First-principles data

Zn2Cr3O8 [R-3m]; r²SCAN+U (remark: the magnetic order is undecided); max. atomic moment 1.81 μ_B; magnetisation μ0M 0.00 T; E(lowest non-FM order) − E(FM) 0.0 meV per magnetic atom
LaUOF5 [P-6m2, No. 187]; DFT (r2SCAN); max. atomic moment 1.70 μ_B; magnetisation μ0M 0.00 T; E(lowest non-FM order) − E(FM) -54 meV per magnetic atom
LiMn5O8 [C2/m]; r²SCAN+U (remark: the magnetic order is undecided); max. atomic moment 3.96 μ_B; magnetisation μ0M 0.79 T; E(lowest non-FM order) − E(FM) -4.1 meV per magnetic atom
Cr3O4(OH)2 [C2/m, No. 12]; r²SCAN+U; max. atomic moment 2.27 μ_B; magnetisation μ0M 1.00 T; abs((N_↑ − N_↓)/(N_↑ + N_↓)) at EF 100 %; E(lowest non-FM order) − E(FM) 6 meV per magnetic atom
Cu2PdF6 [P2_1/c, No. 14]; DFT (r2SCAN); max. atomic moment 1.33 μ_B; magnetisation μ0M 0.00 T; E(lowest non-FM order) − E(FM) -38 meV per magnetic atom
BaCrO3 [P6_3/mmc, No. 194]; DFT (r2SCAN); max. atomic moment 1.67 μ_B; magnetisation μ0M 0.34 T; abs((N_↑ − N_↓)/(N_↑ + N_↓)) at EF 100 %; E(lowest non-FM order) − E(FM) 4 meV per magnetic atom
Tl2MnF6 [P-3m1, No. 164]; r²SCAN+U (remark: the magnetic order is undecided); max. atomic moment 2.51 μ_B; magnetisation μ0M 0.25 T; E(lowest non-FM order) − E(FM) 0.0 meV per magnetic atom
EuPd2Ga [Cmcm, No. 63]; DFT (r2SCAN) (remark: the magnetic order is undecided); max. atomic moment 6.74 μ_B; magnetisation μ0M 1.04 T; abs((N_↑ − N_↓)/(N_↑ + N_↓)) at EF 43 %; E(lowest non-FM order) − E(FM) 2 meV per magnetic atom
Ba3NiO5 [I4/mcm, No. 140]; DFT (r2SCAN); max. atomic moment 1.93 μ_B; magnetisation μ0M 0.30 T; abs((N_↑ − N_↓)/(N_↑ + N_↓)) at EF 100 %; E(lowest non-FM order) − E(FM) 7.5 meV per magnetic atom
Fe2AlB2 [Cmmm, No. 65]; DFT (PBE); max. atomic moment 1.31 μ_B; magnetisation μ0M 0.67 T; abs((N_↑ − N_↓)/(N_↑ + N_↓)) at EF 7 %; E(lowest non-FM order) − E(FM) 19 meV per magnetic atom; vs measured: ordered moment 1.3 μB (for Fe, 8 K, neutron powder diffraction), saturation moment per atom 0.48 μB (2 K, saturation magnetisation)
BaCuO2 [Cmcm, No. 63]; DFT (r2SCAN); max. atomic moment 0.60 μ_B; magnetisation μ0M 0.00 T; E(lowest non-FM order) − E(FM) -2 meV per magnetic atom
CuCoTiO4 [Imma, No. 74]; DFT (r2SCAN); max. atomic moment 2.43 μ_B; magnetisation μ0M 0.00 T
LiIrNbO6 [P4_2nm, No. 102]; DFT (r2SCAN); max. atomic moment 0.98 μ_B; magnetisation μ0M 0.00 T; E(lowest non-FM order) − E(FM) -106.9 meV per magnetic atom
NaPuF4 [P-6]; DFT (r2SCAN) (remark: the magnetic order is undecided); max. atomic moment 4.48 μ_B; magnetisation μ0M 0.24 T; E(lowest non-FM order) − E(FM) -1 meV per magnetic atom
NiFeBr4 [P2_1, No. 4]; r²SCAN+U+rVV10; max. atomic moment 3.62 μ_B; magnetisation μ0M 0.00 T; E(lowest non-FM order) − E(FM) -2.3 meV per magnetic atom
Cr3OsO8 [Pmmm, No. 47]; DFT (r2SCAN); max. atomic moment 2.08 μ_B; magnetisation μ0M 0.73 T; abs((N_↑ − N_↓)/(N_↑ + N_↓)) at EF 24 %; E(lowest non-FM order) − E(FM) 12 meV per magnetic atom